At the BEEF-vdW level, LiAgPbSe2 [P2/c] shows a hole effective mass (harmonic mean over directions) of 0.614 m_0. At the DFT (r2SCAN) level, Ba$_3$In$_2$O$_6$ [I4/mmm, No. 139] (+0.75% uniaxial strain along [100]) shows a c-axis lattice parameter of 21.64 Å, a crystallographic density D$_x$ of 6.382 g cm⁻³, an average nearest-neighbor distance of 2.255 Å, a minimum first-shell coordination distance d$_{min}$ of Ba of 2.559 Å, a maximum distance from Ba to its first-shell neighbors of 2.787 Å and a mean transverse strain ε$_{trans}$ of -0.297 %. In the lab, unstrained Ba3In2O6 (I4/mmm) shows a = 4.187, c = 21.704 Å (diffraction). At the Stillinger-Weber (force field) level, Zn$_4$S$_2$SeTe [P3m1, No. 156] shows a V/N of 23.0 Å³ per atom. According to DFT (PBEsol), Pt$_4$Ag$_3$Sn [I4/mmm, No. 139] has a DOS near E$_F$ (about ±0.2 eV) of 0.344 states/eV per atom, a VRH shear modulus G of 53.84 GPa, a VRH Young's modulus of 147.5 GPa, an elastic stiffness coefficient c$_{11}$ of 240.1 GPa, an elastic stiffness coefficient c$_{12}$ of 153.1 GPa and an elastic stiffness coefficient c$_{13}$ of 172.1 GPa.